{"compound": "SnCl3F3Si", "space_group": "C2/m", "method": "r2SCAN+rVV10", "remark": "doubtful", "direction-averaged hole mass mh (harmonic mean) [m0]": 2.874}
{"compound": "Ga2Al3AsSb4", "space_group": "Cm", "system": "under uniaxial strain of -1% in the [010] direction", "method": "r2SCAN meta-GGA", "direction-averaged hole mass mh (harmonic mean) [m0]": 0.154, "E_strained − E_unstrained [meV atom⁻¹]": 0.822, "tension-positive uniaxial stress [GPa]": -0.918}
{"compound": "tungsten sulfide (WS2)", "space_group": "P-6m2", "method": "mTASK", "direction-averaged hole mass mh (harmonic mean) [m0]": 0.903, "experiment": "WS2 (single layer, P63/mmc): hole mass 0.4 m_e (monolayer, film, 110 K, ARPES)"}
{"compound": "sodium manganese fluoride (Na2MnF6)", "space_group": "P-31m", "method": "MGGAC", "remark": "doubtful", "direction-averaged hole mass mh (harmonic mean) [m0]": 5.918}
{"compound": "AgNaIn2Te4", "space_group": "I-42m", "method": "OFR2", "direction-averaged hole mass mh (harmonic mean) [m0]": 0.258}
{"compound": "eriochalcite (H4CuO2Cl2)", "system": "pressure: 5 GPa", "method": "rev-vdW-DF2", "remark": "doubtful", "direction-averaged hole mass mh (harmonic mean) [m0]": 1.687}
{"compound": "lead cadmium telluride (PbCd2Te3)", "space_group": "P3m1", "method": "N12", "remark": "doubtful", "direction-averaged hole mass mh (harmonic mean) [m0]": 0.876}
{"compound": "BaSrGe2Se4", "space_group": "P2/m", "system": "lattice fixed to that of BaSrSn2Se4", "method": "HSE06 hybrid DFT", "remark": "doubtful", "direction-averaged hole mass mh (harmonic mean) [m0]": 0.691}
{"compound": "Ba2CuAg3O4", "space_group": "C2/m", "system": "+2.4% biaxial strain in the (001) plane, other dimensions held", "method": "DFT (PBEsol)", "direction-averaged hole mass mh (harmonic mean) [m0]": 0.762, "E_strained − E_unstrained [meV atom⁻¹]": 9.661, "average in-plane stress (tensile positive) [GPa]": 3.717}
{"compound": "Zn2Pb4I11Br", "space_group": "Pm", "method": "DFT-LDA", "direction-averaged hole mass mh (harmonic mean) [m0]": 1.427}
{"compound": "Na2BeGeP2", "space_group": "P3m1", "method": "DFT-LDA", "direction-averaged hole mass mh (harmonic mean) [m0]": 0.638, "Hill shear modulus [GPa]": 26.10, "E_Hill [GPa]": 66.82, "elastic constant C11 [GPa]": 147.7, "elastic constant C12 [GPa]": 35.10}
{"compound": "lead molybdenum oxide (PbMoO4)", "space_group": "I41/amd", "system": "lattice fixed to that of BaMoO4", "method": "r2SCAN meta-GGA", "direction-averaged hole mass mh (harmonic mean) [m0]": 0.874}
{"compound": "C5H4N2O3Te2", "space_group": "P-1", "method": "PBEsol+D3", "remark": "doubtful", "direction-averaged hole mass mh (harmonic mean) [m0]": 1.753}
{"compound": "K2SnBr6", "space_group": "I4/m", "method": "DFT (PBEsol)", "remark": "doubtful", "direction-averaged hole mass mh (harmonic mean) [m0]": 1.452}
{"compound": "NaBaTiBiO6", "space_group": "F-43m", "system": "ε_biax = +1% in the (001) plane", "method": "DFT-LDA", "remark": "doubtful", "direction-averaged hole mass mh (harmonic mean) [m0]": 1.284}
{"compound": "LiLa2AuO2S2", "space_group": "P-4m2", "method": "TM", "direction-averaged hole mass mh (harmonic mean) [m0]": 0.635}